Computed values

Formula  Symmetry  System  Functional  Remark  Calculated band gap [eV]  experiment
ordered Sn0.5Si0.5HfO4  No. 12  -  HSE06  -  3.7  -
Hf4AsC2S  No. 187  -  optB88-vdW  -  0.0  -
V2InN  No. 166  -  HSE03  -  0.0  -
Pt2NiCuAl2  No. 160  +4.5% shear strain between [1-100] and [11-20]  HSE06  -  0.0  -
Hf2SnSSe5  No. 8  +3% uniaxial strain along [010]  r²SCANh  -  0.7  -
MgGeS2  P63mc  -  HSE06  -  2.0  -
Rh2In3  No. 164  at 4 GPa  HSE06  -  0.0  -
BaCaAuAs  No. 216  on the lattice of BaCaAuSb  HSE12s  -  0.8  -
TiMoS3Se  No. 156  +0.75% uniaxial strain along [11-20]  HSE06+D3(BJ)  -  0.0  -
2H-WSe2  -  -  HSE06+D3  -  1.5  band gap 1.2 eV (2H)
LuVS4  C2/c  on the lattice of LuNbS4  HSE06  -  0.6  -
SrIrZnCd  No. 8  -  BEEF-vdW  -  0.0  -
TlBiTe2  R3m  -  evGW0@r²SCAN  -  1.0  -
Ca3NbO4  No. 13  -  HSE06  doubtful: a missing or small moment may come from starting with too little spin, or none  0.0  -
B1 SrS  -  -  HSEsol  -  3.3  band gap 4.32 eV (an indirect gap, at an unstated temperature)
Ru2GaP  No. 123  on the lattice of Ru2AlP  vdW-DF2  -  0.0  -
PdNi3Si4  No. 38  +2% biaxial strain in the (100) plane, other dimensions held  HSE12s  -  0.0  -
β-Li3Sb  -  +1.2% shear strain between [110] and [001]  RS-DDH  -  1.2  unstrained Li3Sb (β, Fm-3m): band gap 1.25 eV
LiBeAs  No. 129  -  LDA  -  0.9  -
ScTaO4  No. 12  -  DD-RSH-CAM  -  6.8  -
Li2AgPSe3S  Cm  -  HSE06  -  2.5  -
Ti3Au  No. 63  -  PBEsol+DMFT  -  0.0  Ti3Au (A15, Pm-3n): band gap 0 eV (a metal, no gap)
V3B4  No. 71  -1% uniaxial strain along [100]  AM05  -  0.0  -
BaPdO3  C2/m  -  DD-PBE0  -  3.3  -
Ba2SrSO6  No. 225  -  HSE06  -  5.6  -
GeRu2O6  No. 162  on the lattice of PbRu2O6  PBEsol+SOC  -  0.0  -
ScHfNi  No. 129  -  HSE06  -  0.0  -
K2ZnO2  No. 139  -  DD-r²SCANH  -  5.1  -
Pd2Ag2Zn  No. 139  -  r²SCAN-L  -  0.0  -
Pt4AgCu5  No. 47  -  r2SCAN  -  0.0  -
Mg2Hg4SeS5  No. 8  -  DSH  -  1.8  -
ordered Sr0.5Ca0.5ZrO3  No. 44  on the lattice of SrCaTi2O6  LDA  -  3.9  -